{"formula": "GdPtPb", "sg": "P-62m", "xc": "r2SCAN meta-GGA", "volume [Å³ per atom]": 23}
{"formula": "ThSe2", "sg": "Fm-3m", "xc": "r2SCAN+rVV10", "volume [Å³ per atom]": 28, "measured": "ThSe2 (Pnma): volume 25.41 Å³/atom (diffraction)"}
{"formula": "Ac2NiMnO6", "sg": "I4/mmm", "xc": "r2SCAN+U", "volume [Å³ per atom]": 12}
{"formula": "FeInS3", "sg": "Cmcm", "xc": "r2SCAN meta-GGA", "volume [Å³ per atom]": 20}
{"formula": "ordered Cs0.5K0.5Sn", "sg": "P42/n", "xc": "r2SCAN meta-GGA", "volume [Å³ per atom]": 50}
{"formula": "Ta12Re4PdSe2", "sg": "I4/mmm", "xc": "r2SCAN meta-GGA", "volume [Å³ per atom]": 18}
{"formula": "CuBr2", "sg": "P21/c", "xc": "r2SCAN+rVV10", "volume [Å³ per atom]": 24, "measured": "CuBr2 (C2/m): volume 25.58 Å³/atom (293 K, diffraction)"}
{"formula": "Mn2TlAsS", "sg": "I4mm", "xc": "r2SCAN meta-GGA", "volume [Å³ per atom]": 23}
{"formula": "PdS2Br6", "sg": "C2", "xc": "r2SCAN+rVV10", "volume [Å³ per atom]": 32}
{"formula": "Ta4Si3", "sg": "P6/mmm", "xc": "r2SCAN meta-GGA", "volume [Å³ per atom]": 15}
{"formula": "HoPt2Ge", "sg": "P63/mmc", "xc": "GGA-PBE", "volume [Å³ per atom]": 19}
{"formula": "BaRh2Ga2", "sg": "I4/mmm", "xc": "r2SCAN meta-GGA", "volume [Å³ per atom]": 21}
{"formula": "LiCd13Ti6Cl38", "sg": "R-3", "xc": "r2SCAN meta-GGA", "volume [Å³ per atom]": 25}
{"formula": "Cu2FeVO4", "sg": "P2/m", "xc": "r2SCAN+U", "volume [Å³ per atom]": 11}
{"formula": "Ho2Hg", "sg": "Pnma", "xc": "r2SCAN meta-GGA", "volume [Å³ per atom]": 27}
{"formula": "elpasolite Cs2NaInF6", "xc": "HSE06 hybrid DFT", "volume [Å³ per atom]": 18, "measured": "volume 17.65 Å³/atom (diffraction)"}